Formula, Space group, Case, Method, Remark, Result, experimental value
CoHf, -, "(110) film, about 9 Å thick", GGA-PBE, -, N(E) within ~0.2 eV of E_F 0.669 states/eV per atom, -
L10 FeNi, P4/mmm, "(110)-oriented surface, 5.3-Å-thick slab", GGA-PBE, -, N(E) within ~0.2 eV of E_F 1.059 states/eV per atom; largest local magnetic moment (spin contribution) 2.975 μB, -
ISi₂Y₃, P3̄m1, "(112̄0)-oriented surface, 8.3-Å-thick slab", GGA-PBE, -, N(E) within ~0.2 eV of E_F 0.490 states/eV per atom, -
PdPtSi₂, Pmc2₁, "(010)-oriented surface, 12.0-Å-thick slab", GGA-PBEsol, -, N(E) within ~0.2 eV of E_F 0.482 states/eV per atom, -
211 MAX phase AlCNb₂, -, "(112̄0)-oriented surface, 6.2-Å-thick slab", GGA-PBEsol, -, N(E) within ~0.2 eV of E_F 0.695 states/eV per atom, -
inverse Heusler Mn₂RuSi, F4̄3m, "(110)-oriented surface, 4.1-Å-thick slab", GGA-PBE, -, N(E) within ~0.2 eV of E_F 0.699 states/eV per atom; spin polarization around the Fermi energy -22.50 %; largest local magnetic moment (spin contribution) 3.803 μB, -
AuPt, P6̄m2, "(112̄0)-oriented surface, 4.2-Å-thick slab", DFT-LDA, -, N(E) within ~0.2 eV of E_F 1.162 states/eV per atom, -
β-tin Si, I41/amd, "(001) surface, 4.6 Å film", RPBE, doubtful, N(E) within ~0.2 eV of E_F 0.372 states/eV per atom, -
C₃Ge₂Si₆Sn, Cm, "(010)-oriented surface, 16.2-Å-thick slab", r2SCAN+SOC, -, N(E) within ~0.2 eV of E_F 0.175 states/eV per atom, -
TiWRh2, P4/mmm, -, rev-vdW-DF2, -, N(E) within ~0.2 eV of E_F 0.884 states/eV per atom; mean Fermi speed 3.907 10⁵ m/s, -
ScCd3, -, "(0001) film, about 10 Å thick", GGA-PBEsol, doubtful, N(E) within ~0.2 eV of E_F 0.662 states/eV per atom, -
HfSeTe, P3m1, "sheet, 2 layers", DFT-LDA, -, N(E) within ~0.2 eV of E_F 0.235 states/eV per atom, -
MnP, -, "(001) film, about 9 Å thick", PW91, -, N(E) within ~0.2 eV of E_F 0.622 states/eV per atom; spin polarization around the Fermi energy -39.19 %; largest local magnetic moment (spin contribution) 2.306 μB, -
tetragonal BFe₂, -, -, GGA-PBEsol, -, N(E) within ~0.2 eV of E_F 0.826 states/eV per atom; spin polarization around the Fermi energy -11.89 %; largest local magnetic moment (spin contribution) 1.750 μB, "ordered moment 1.9 μB (tetragonal CuAl2-type, for Fe)"
NaTl-type LiZn, -, "(111)-oriented surface, 17.8-Å-thick slab", GGA-PBE, "doubtful: the k-mesh, or the interpolation on it, may be too coarse", N(E) within ~0.2 eV of E_F 0.353 states/eV per atom, -
Al₂W, Cmmm, "(100)-oriented surface, 7.3-Å-thick slab", optB88-vdW, -, N(E) within ~0.2 eV of E_F 0.748 states/eV per atom, -
E-phase NiSiTi, -, "(100)-oriented surface, 9.2-Å-thick slab", DFT-LDA, -, N(E) within ~0.2 eV of E_F 0.703 states/eV per atom, -
WMoN, I-4m2, -, GGA-PBEsol, -, N(E) within ~0.2 eV of E_F 0.646 states/eV per atom, -
Ti2TaW3, P3m1, "(11-20) surface, 9.0 Å film", GGA-PBEsol, -, N(E) within ~0.2 eV of E_F 1.166 states/eV per atom, -
AsNbPTa, Imm2, "(100)-oriented surface, 8.4-Å-thick slab", GGA-PBE, -, N(E) within ~0.2 eV of E_F 0.604 states/eV per atom, -
IrRu, R3̄m, -, GGA-PBE, -, N(E) within ~0.2 eV of E_F 0.934 states/eV per atom; mean Fermi speed 6.783 10⁵ m/s, -
C₃Hf₂Zr, P3̄m1, -, r²SCAN, -, N(E) within ~0.2 eV of E_F 0.123 states/eV per atom, -
HfVSe4, P2/m, "sheet, 2 layers", r2SCAN+rVV10, -, N(E) within ~0.2 eV of E_F 0.313 states/eV per atom; spin polarization around the Fermi energy 68.14 %; largest local magnetic moment (spin contribution) 1.458 μB, -
Bi₃Se₄, R3̄m, "2D sheet, N = 2 layers", PBE+D4, -, N(E) within ~0.2 eV of E_F 0.357 states/eV per atom, -